C₄H₁₂P₁₀S₈ (P-1), at a pressure of 1 GPa / rVV10 / a-axis lattice constant 5.898 Å / lattice constant b 8.445 Å / unit-cell parameter c 11.31 Å / ρ 1.969 g cm⁻³ / mean distance to the closest neighbouring atom 1.625 Å / shortest P–neighbor distance in the first coordination shell 1.410 Å
B2 TiPt (Pm-3m) / r2SCAN / a-axis lattice constant 3.164 Å / ρ 12.74 g cm⁻³ / mean distance to the closest neighbouring atom 2.740 Å [expt.: a = 3.192 Å (diffraction)]
Rh-Cu-Ni-Al compound Rh₆CuNiAl₄ (I4/mmm), (001)-plane biaxial strain: +1.2% / PBEsol / a-axis lattice constant 4.240 Å / unit-cell parameter c 17.40 Å / ρ 9.001 g cm⁻³ / mean distance to the closest neighbouring atom 2.553 Å / shortest Al–neighbor distance in the first coordination shell 2.538 Å / distance from aluminum to the furthest atom in its first coordination sphere 3.026 Å
ErFe2C2 (Fddd) / PBE / a-axis lattice constant 5.930 Å / lattice constant b 8.352 Å / unit-cell parameter c 8.934 Å
hcp Fe (P63/mmc), +1% uniaxial strain along [1-100] / r2SCAN / a-axis lattice constant 2.450 Å / unit-cell parameter c 3.838 Å / ρ 9.352 g cm⁻³ / mean distance to the closest neighbouring atom 2.381 Å / shortest Fe–neighbor distance in the first coordination shell 2.381 Å / distance from iron to the furthest atom in its first coordination sphere 2.450 Å [expt.: unstrained Fe (cubic): density 7.87 g/cm³]
EuAgTeF (P4/nmm) / PBEsol / a-axis lattice constant 4.216 Å / unit-cell parameter c 9.463 Å / ρ 8.024 g cm⁻³ / mean distance to the closest neighbouring atom 2.683 Å / shortest Te–neighbor distance in the first coordination shell 2.859 Å / distance from tellurium to the furthest atom in its first coordination sphere 2.859 Å
dizirconium silicide (Zr₂Si) (Pnma), (001)-plane biaxial strain: +1.2% / r2SCAN / a-axis lattice constant 7.193 Å / lattice constant b 3.933 Å / unit-cell parameter c 8.543 Å / ρ 5.786 g cm⁻³ / mean distance to the closest neighbouring atom 2.764 Å / shortest Zr–neighbor distance in the first coordination shell 2.718 Å [expt.: unstrained Zr2Si (C16, I4/mcm): density 6 g/cm³]
Mg-Ti-Ru compound MgTi₃Ru₄ (R-3m) / r2SCAN / a-axis lattice constant 4.349 Å / unit-cell parameter c 21.12 Å / ρ 8.240 g cm⁻³ / mean distance to the closest neighbouring atom 2.612 Å / shortest Ru–neighbor distance in the first coordination shell 2.561 Å / distance from ruthenium to the furthest atom in its first coordination sphere 3.048 Å
Hf₄SnS₇Se₃ (P3m1), ε_[11-20] = +0.8%, uniaxial / HSE06+D3 / a-axis lattice constant 3.666 Å / unit-cell parameter c 30.64 Å / ρ 5.996 g cm⁻³ / mean distance to the closest neighbouring atom 2.562 Å / shortest Se–neighbor distance in the first coordination shell 2.652 Å / distance from selenium to the furthest atom in its first coordination sphere 2.661 Å
BaMoSe₃ (barium molybdenum selenide) (P6₃/mmc), at a pressure of 3 GPa / r2SCAN / a-axis lattice constant 6.945 Å / unit-cell parameter c 5.948 Å / ρ 6.286 g cm⁻³ / mean distance to the closest neighbouring atom 2.739 Å / shortest Se–neighbor distance in the first coordination shell 2.556 Å / distance from selenium to the furthest atom in its first coordination sphere 2.556 Å
FeIrO₄ (iron iridium oxide) (I4₁md) / PBEsol / a-axis lattice constant 6.189 Å / unit-cell parameter c 5.998 Å / ρ 9.022 g cm⁻³ / mean distance to the closest neighbouring atom 1.882 Å
Hf₂CS MAX phase (P6₃/mmc), (0001)-plane biaxial strain: -1% / r2SCAN / a-axis lattice constant 3.340 Å / unit-cell parameter c 12.07 Å / ρ 11.42 g cm⁻³ / mean distance to the closest neighbouring atom 2.367 Å / shortest C–neighbor distance in the first coordination shell 2.274 Å / distance from carbon to the furthest atom in its first coordination sphere 2.274 Å [expt.: unstrained Hf2CS (MAX phase, P63/mmc): a = 3.36, c = 11.99 Å]